First-principles data

According to r²SCAN, the (010) surface of Mn2FeGa3 (space group Cmce) has a surface formation energy of 1.43 J/m2. According to r²SCAN, the (101) surface of MnP-type FeAs (space group Pnma) has a WF of 4.92 eV. At the r²SCAN level, Zr3Tc2Tl (space group P-3m1, #164) shows a modulus of rigidity (G) of 53 GPa and a tensile modulus of 143 GPa. At the DD-RSH-CAM with spin-orbit coupling level, Zn2SnS4 (space group I-42m, #121) shows a calculated DD-RSH-CAM direct–fundamental gap difference Eg,dir − Eg of 0.00 eV. According to r²SCAN, Ge6SiO8 (space group P63mc, #186) has a volume per atom of 16.1 Å3/atom. According to r²SCAN, Na2Pt3Sb (space group R-3m) has a volume per atom of 18.9 Å3/atom. At the r²SCAN level, BaAg3Te3 (space group P63/m, #176) shows a ΔHf of -0.61 eV/atom. At the r²SCAN level, the (210) ZnBeSi2N4 surface (space group Pc, #7) shows a surface formation energy of 2.29 J/m2. According to r²SCAN, La3Ni4P4O2 (space group I4/mmm, #139) has a mass per unit volume of 6.31 g/cm3, a decomposition energy ΔEd (compound minus competing phases) of 11 meV per atom, an energy of cohesion of 5.53 eV/atom and a density of states at the Fermi level of 0.39 per eV per atom. At the r²SCAN level, Zr3C2N (space group Immm) shows a ΔHf of -1.37 eV/atom. At the r²SCAN level, Cu3Au-type Pd3Pb shows a ΔHf of -0.32 eV/atom. When Pd3Pb (Pm-3m) is measured, the formation enthalpy is -118.4 kJ/mol (high-temperature direct synthesis calorimetry). According to r²SCAN, MnNi6As (space group Fm-3m, #225) has a Wulff-shape surface energy Σγ_hkl A_hkl/ΣA_hkl of 1.86 J/m2, a percentage of total facet area from the dominant form in the equilibrium morphology of 54 %, a flatness of the crystal's equilibrium form of 1, a Wulff shape elongation of 1, a sphericity of the equilibrium crystal shape of 0.94 and a formation energy at a particle size of 5 nm of 0.022 eV/atom. At the r²SCAN level, HfGeSe (space group P4/nmm, #129) shows a magnetic moment of 0.00 Bohr magnetons per atom. According to r2SCAN+rVV10, perovskite KZnF3 (space group Pm-3m) has a magnetic moment of 0.00 Bohr magnetons per atom. At the r²SCAN level, the (001) chalcostibite CuSbS2 surface shows an ionization potential (IP) of 4.39 eV. When CuSbS2 (Pnma) is measured, the ionisation energy is 4.98 eV (XPS). According to r²SCAN, the (041) Fe2Co5Si surface (space group Pbam, #55) has a surface formation energy of 2.29 J/m2. According to r²SCAN, Cs3In2Br7 (space group I4/mmm) has a volume per atom of 39.4 Å3/atom. At the r²SCAN level, the (11-20) NiCuSb2 surface (space group P-3m1, #164) (no spin) shows a WF of 4.64 eV. According to HSE, In5As3Se3 (space group Cm, #8) (carriers: holes) has a smallest eigenvalue of the HSE06 hole effective mass tensor of 0.24 m_0, a largest principal hole effective mass (HSE06) of 2.09 m_0, an assured DOS mass md* for holes from HSE06 of 0.48 m_0, a Nv*K* for holes (HSE06) of 1.4, an assured hole complexity factor calculated with the HSE06 hybrid functional of 1.4 and a minimum vertical separation between the two highest valence bands near the VBM (HSE06) of 0.08 eV. According to r2SCAN+rVV10, the (111) K2WO4 surface (space group Pnma, #62) has an ionization potential (IP) of 5.84 eV. According to G0W0 from r2SCAN, NaSr2IO6 (space group P21/c, #14) has a one-shot GW band gap of 5.79 eV. At the r²SCAN level, NiCr2Se4 (space group Fd-3m, #227) shows a magnetic moment of 0.60 Bohr magnetons per atom. At the r²SCAN level, the (110) surface of ZrSi2O6 (space group C2/c) shows a surface formation energy of 1.46 J/m2. At the r²SCAN level, the (10-11) Ca2Pd5Au12 surface (space group R-3m, #166) (remark: on (10−11), with the saddle 0.12 eV below the gas) shows a ΔE‡_diss from H2(g) (r²SCAN) of 0 eV.